Calculated properties

r²SCAN+SOC gives CuTe (R3m) an average volume per atom of 21.5 Å3/atom. In experiments on CuTe (Pmmn), the volume is 21.37 Å³/atom (diffraction).
DFT (PBEsol) predicts that PtO (P42/mmc) has an incompressibility of 214 GPa.
PET-OMat-S (machine-learned potential) gives HgPb3S2Se2 (Pmm2) an average volume per atom of 28.4 Å3/atom.
SOGGA predicts that RuPd2NiGe2 (P-4m2) (+1.5% uniaxial strain along [001]) has a DOS within ~0.2 eV of EF of 0.785 states/eV per atom, an energy difference ΔE with respect to the unstrained lattice of 1.675 meV atom⁻¹ and a σ_uniaxial (tensile > 0) of 2.586 GPa.
DFT (PBEsol) predicts that LaO2 (I4_1/amd) has a DOS within ~0.2 eV of EF of 1.421 states/eV per atom and an energy relative to the Immm phase of 423.0 meV atom⁻¹.
hybrid DFT (HSE06) predicts that Sr2PbO4 (P2_1/m) has an average volume per atom of 18.9 Å3/atom. Experimentally, Sr2PbO4 (Pbam) has a volume of 15.47 Å³/atom (diffraction).
hybrid DFT (HSE06) gives Sc2HfC2 (Immm) (remark: without LO-TO splitting) a highest optical phonon frequency at Γ of 646 cm-1.
DFT (r2SCAN) predicts that Ta6GaSb (Pm-3) has a formation enthalpy of -0.13 eV per atom.
DFT (PBEsol) gives Au2CdSiSe2Te2 (C2) (remark: without LO-TO splitting) a highest optical phonon frequency at Γ of 385 cm-1.
DFT (PBEsol) predicts that Sc3ZnAl3Si2 (P-62m) has an electrical resistivity at 300 K of 40.5 micro-ohm cm.
SevenNet-l3i5 (machine-learned potential) predicts that Ca2AlNO2 (Cmc2_1) has a lowest optical-branch frequency at the BZ center (negative for an imaginary mode) of 112.0 cm-1.
hybrid DFT (HSE06) predicts that YNi2Ge2 (I4/mmm) has a DOS within ~0.2 eV of EF of 0.450 states/eV per atom.
r²SCAN+D3(BJ) gives AlTe (R3m) (at 4 GPa) an average volume per atom of 27.9 Å3/atom.
optB88-vdW gives LaPdAl (P-6m2) an average volume per atom of 23.6 Å3/atom.
DFT (LDA) gives Zr2TiN3 (Immm) a DOS within ~0.2 eV of EF of 0.406 states/eV per atom.
r²SCAN+D3(BJ) gives InSnSb (P63mc) (+1.2% uniaxial strain along [0001]) a DOS within ~0.2 eV of EF of 0.394 states/eV per atom, an energy difference ΔE with respect to the unstrained lattice of 0.570 meV atom⁻¹ and a σ_uniaxial (tensile > 0) of 0.507 GPa.